compound & space group & case & method & calculated energy band gap [eV] & measured \\
\hline
MgCdSSe & Pmm2, No. 25 & +1.6% biaxial strain in the (010) plane & DD-RSH-CAM & 3.1 & - \\
ordered BaS0.2Se0.8 & Immm, No. 71 & +1.6% uniaxial strain along [010] & DD-RSH-CAM & 3.5 & - \\
Bi4As2Se3 & P-3m1, No. 164 & - & PBEsol+D3(BJ) & 0.0 & - \\
LaYCu2S4 & P-3m1, No. 164 & - & WC & 1.8 & - \\
GaAl2N2P & Cm, No. 8 & +1.2% biaxial strain in the (100) plane & r2SCAN & 0.7 & - \\
Cu3In2AlO6 & C2/m & - & LDA & 0.7 & - \\
ordered W0.25Mo0.75C & P-6m2, No. 187 & - & BEEF-vdW & 0.0 & - \\
TiP-type ZrAs & - & at 10 GPa & HSE06 & 0.0 & ZrAs (P63/mmc) at ambient pressure: band gap = 0 eV (metallic, no gap) \\